Simulation summary

Compound & Symmetry & Case & experiment & Method & Remark & Result \\
\hline
CuZrSe$_{2}$ & P$\bar{3}$m1 & lattice fixed to that of LiZrSe$_{2}$ & - & r2SCAN+D3(BJ) & - & calculated energy band gap 0.0 eV \\
YAlCO & R$\bar{3}$m & - & - & LDA & - & formation energy per atom -1.8 eV/atom \\
Mo & Im$\bar{3}$m & - & volume = 15.59 Å³/atom (diffraction) & LDA & - & atomic volume 15 Å³ per atom \\
ordered K$_{1.5}$Rb$_{0.5}$GeAs$_{2}$ & Cm & uniaxial ε_[100] = +2%, ε$_{⊥}$ = 0 & - & r2SCAN & - & mean nearest-neighbor separation 2.872 angstrom; minimum first-shell coordination distance d$_{min}$ of Rb 3.530 angstrom; longest Rb–neighbour distance in the first coordination sphere 3.649 angstrom \\
ScN & P$\bar{6}$m2 & - & ScN (Fm-3m): volume = 11.46 Å³/atom (diffraction) & vdW-DF2 & - & atomic volume 12 Å³ per atom \\
ordered Al$_{0.125}$In$_{0.75}$Ga$_{0.125}$N & P3m1 & - & - & r2SCAN & without LO-TO splitting & top zone-centre optical mode 773 cm-1 \\
Ag$_{3}$VTe$_{4}$ & P$\bar{4}$3m & - & - & PBEsol & - & lowest zone-center optical phonon frequency (negative if imaginary) 35.67 cm-1; birefringence (n$_{e}$ − n$_{o}$) 0.000 \\
Ta$_{2}$Ru$_{3}$VN$_{6}$ & P$\bar{6}$m2 & lattice fixed to that of Ta$_{2}$Nb$_{3}$VN$_{6}$ & - & HISS & - & calculated energy band gap 0.0 eV \\
Co4Al3Sn & P4/mmm & on the lattice of Co4Al3Ge & - & r2SCAN & - & electronic DOS in a window of about ±0.2 eV centered on the Fermi energy 0.310 states/eV per atom; degree of spin polarisation around E$_{F}$ 51.21 %; highest spin moment of any atom 0.787 μ_B \\
Ni6Zn2C & Fm-3m & - & - & PBEsol+DMFT & - & largest long-lived d-shell local moment in the paramagnetic state 0.020 μ_B; largest instantaneous d-shell magnetic moment 0.997 μ_B; quasiparticle mass enhancement 1.304 \\
LaRhAl$_{5}$ & P4/mmm & - & - & LDA & - & formation energy per atom -0.6 eV/atom \\
ordered Sn$_{0.1}$Ge$_{0.1}$Si$_{0.8}$ & R3m & - & - & PBEsol & - & formation energy per atom 0.1 eV/atom \\
Y$_{2}$AsBi & P4/nmm & - & - & LDA & doubtful: it includes the strain energy of another functional's geometry & formation energy per atom -0.8 eV/atom \\
YSc2InN4 & Pmmm & - & - & PET-OMat-S (machine-learned potential) & - & bulk elastic modulus 170 GPa \\
ordered AlP$_{0.5}$Sb$_{0.5}$ & Cm & - & - & PET-OMAD-S (machine-learned potential) & - & atomic volume 24 Å³ per atom \\
Ti$_{2}$N$_{2}$O & I4/mmm & - & - & r2SCAN & - & atomic volume 14 Å³ per atom \\
NaLiCuPS4 & I-4 & +0.8% biaxial strain in the (001) plane & - & LDA & - & calculated energy band gap 1.9 eV \\
ordered SnTe$_{0.25}$Se$_{0.25}$S$_{1.5}$ & R3m & - & - & PBEsol+D3(BJ) & - & arithmetic mean of the Voigt and Reuss shear moduli 25.23 GPa; modulus of elasticity (Hill average) 63.49 GPa; Γ-point frequency of the computational cell's topmost phonon branch 313.4 cm-1; excess enthalpy over a mechanical mixture of R$\bar{3}$m Sn$_{2}$SeS$_{3}$ and R$\bar{3}$m Sn$_{2}$TeS$_{3}$ 3.448 meV atom⁻¹; ν$_{VRH}$ 0.258; longitudinal acoustic velocity (polycrystalline average) 3.874 km s⁻¹ \\
KBiSe2 & R3m & at 3 GPa & - & PBEsol & without LO-TO splitting & top zone-centre optical mode 172 cm-1 \\
YScSb & P4/nmm & - & - & r2SCAN & - & ρ 5.521 g cm⁻³; mean nearest-neighbor separation 3.090 angstrom; lattice parameter a 4.340 angstrom; unit-cell parameter c 8.165 angstrom; average nearest-neighbor distance at the 9-coordinate Sb site 3.109 angstrom \\
KLa2NbO6 & C2/m & +3% biaxial strain in the (010) plane & - & r2SCAN+D3(BJ) & - & atomic volume 16 Å³ per atom \\
CuAgZnSiSTe3 & P1 & - & - & PBEsol & - & bulk elastic modulus 59 GPa \\
AlPO$_{4}$ & P2$_{1}$ & (001)-plane biaxial strain: -2.4% & - & r2SCAN & without LO-TO splitting & top zone-centre optical mode 1265 cm-1 \\
PtIn2 & Fm-3m & +2.4% biaxial strain in the (111) plane & - & HSE06 & doubtful & energy relative to the unstrained structure 12.79 meV atom⁻¹ \\